Calculated properties

MACE-MPA-0 (machine-learned potential) run on Hf2ZrGeS8 (R3m) finished: formation energy from the elements = -0.97 eV atom⁻¹
WC run on MgZnO2 (P3m1), P3m1 order with 17% unlike pairs (remark: doubtful: it includes the strain energy of another functional's geometry) finished: E_rel (reference: P3m1 ordering, 33% unlike pairs) = 2.312 meV/atom
GFN1-xTB (tight binding) run on 3R-MoSSe (R3m), -2% biaxial strain in the (0001) plane (remark: doubtful: it relaxed to a cell whose proportions differ from the given one's by over 8%) finished: ΔE vs. the undeformed cell = 8.163 meV/atom, average of the two in-plane principal stresses (tension taken as positive) = -3.641 GPa
DFT (PBEsol) run on Rb2KAsF6 (Fm-3m), +1.5% shear strain between [001] and [110] finished: ΔE vs. the undeformed cell = 0.047 meV/atom, stress in shear = 0.045 GPa
SevenNet-l3i5 (machine-learned potential) run on W3Ti4MoSi8 (Pm), (010) biaxial strain, ε = +0.8% finished: mean atomic volume = 14.6 Å³ per atom
PBE+D3(BJ) run on HfZrTa2Te8 (P2/m), +2.4% uniaxial strain parallel to [010] finished: mean atomic volume = 27.1 Å³ per atom
DFT (PBE) run on Fe3Au3O8 (R32), -2% biaxial strain in the (0001) plane (remark: doubtful) finished: ΔE vs. the undeformed cell = 4.440 meV/atom
DFT (PBEsol) run on Pb2HfTiO6 (P4/mmm) finished: hole conductivity effective mass (directional harmonic mean) = 0.424 mₑ
GLLB-SC run on Ca3AsPO8 (R3m), +3% uniaxial strain parallel to [11-20] finished: calculated band-gap energy = 7.41 eV
SevenNet-0 (machine-learned potential) run on Rb2IrF6 (P-3m1) finished: mean atomic volume = 17.7 Å³ per atom [experiment: volume = 16.45 Å³/atom (296 K, diffraction)]
DFT (PBEsol) run on MnFeP2Se6, 2D sheet, cell parameters taken from MnFeP2S6 finished: magnetization M = 0.50 μB/atom
DFT (r2SCAN) run on NaLiSiH6 (F-43m), +1% uniaxial strain parallel to [111] finished: lowest optical phonon frequency at Γ (imaginary shown as negative) = -136.8 cm⁻¹
PET-MAD-S 1.6 (machine-learned potential) run on Sc3RuC4 (Immm), (001) biaxial strain, ε = -1% finished: mean atomic volume = 11.3 Å³ per atom [experiment: unstrained Sc3RuC4 (Immm): volume = 11.51 Å³/atom (293 K, diffraction)]
DFT (r2SCAN) run on Zn2As2O7 (C2/m), (010) biaxial strain, ε = -1% finished: lattice constant a = 6.584 Å, lattice constant b = 8.585 Å, c = 4.759 Å, ρ_calc = 5.003 g/cm3, average nearest-neighbor distance = 1.749 Å, shortest O–X distance (X in the first shell) = 1.683 Å
HSE06@PBE run on In2Ga3P3As2 (Cm), -1.5% biaxial strain in the (100) plane finished: calculated band-gap energy = 1.25 eV
PET-OMat-S (machine-learned potential) run on MgIr2Al (Fm-3m) finished: lowest optical phonon frequency at Γ (imaginary shown as negative) = 140.9 cm⁻¹
optB88-vdW run on Fe7Co (Cmmm) finished: N(E) within ~0.2 eV of EF = 0.910 states/eV per atom, spin polarization around the Fermi energy = 19.25 %, largest on-site spin moment = 2.474 Bohr magnetons
revPBE+D3 run on β-BiI (C2/m), +4.5% biaxial strain in the (001) plane finished: mean atomic volume = 43.8 Å³ per atom [experiment: unstrained BiI (C2/m): volume = 39.78 Å³/atom (diffraction)]
DFT (LDA) run on In2PAs (I-42d), +1% uniaxial strain parallel to [001] finished: ΔE vs. the undeformed cell = 0.447 meV/atom, uniaxial normal stress (compression negative) = 0.547 GPa
MACE-MPA-0 (machine-learned potential) run on Ag3Cu3AlSn (Pm) finished: shear modulus (VRH average) = 21.86 GPa, Young's modulus (Voigt–Reuss–Hill average) = 60.66 GPa, Hill-averaged Poisson ratio = 0.388, isotropic aggregate VP = 3.730 km s⁻¹, transverse wave speed cT in a polycrystalline solid = 1.599 km s⁻¹, ΘD (elastic) = 213.4 K
DFT (PBEsol) run on TaSnSe4, sheet, +3% uniaxial strain along a shortest lattice vector finished: E_vac − EF = 5.32 eV
DFT (PBE) run on TiV2NbO8 (Cmmm) (remark: doubtful: it includes the strain energy of another functional's geometry) finished: formation energy from the elements = -2.56 eV atom⁻¹
PET-MAD-S 1.6 (machine-learned potential) run on GaH2F (P4/mmm) finished: mean atomic volume = 11.3 Å³ per atom
PET-OMAD-S (machine-learned potential) run on TiNbMoSi6 (P2) finished: formation energy from the elements = -0.63 eV atom⁻¹